DFT results

1. Nb₂MoO₃ (#123): r²SCAN+U cell volume per atom 12.4 Å3/atom
2. Li₅AsO₅(010) surface (#12): r2SCAN ionization potential (IP) 5.39 eV
3. TeSe₂ (#5): r²SCAN+rVV10 ρ_calc 5.48 g/cc, E_compound − E_competing phases -5 meV/atom, crystal binding energy relative to isolated atoms 2.65 eV per atom
4. PbSeO3 (P21/m): DD-RSH-CAM with spin-orbit coupling calculated energy band gap 4.79 eV [measured: band gap = 3.17 eV]
5. ordered OsGa₂.₅Al₀.₅(010) surface (#35): r2SCAN surface energy per unit area 1.77 J m-2
6. YVB4 (P6/mmm), spin-orbit: if heavy: r2SCAN r2SCAN electron-phonon resistivity at 300 K in the lowest-resistivity direction, including any SOC correction 9.19 μΩ·cm, maximum-to-minimum directional resistivity ratio from r2SCAN with any spin-orbit coupling correction 2.43, r2SCAN Ziman electron-phonon resistivity at 77 K, SOC-corrected where applicable 0.52 μΩ·cm, phonon-limited TCR at 300 K (r2SCAN, including any SOC correction) 0.522 % per K, Drude relaxation time at 300 K 26.2 fs, ħω_p (r²SCAN) 4.04 eV
7. β1-NiZn (#123): r²SCAN-L cell volume per atom 11.8 Å3/atom [measured: volume = 12.19 Å³/atom (diffraction)]
8. TiNb4Al (P4/mmm), (103) surface: LDA surface energy per unit area 2.25 J m-2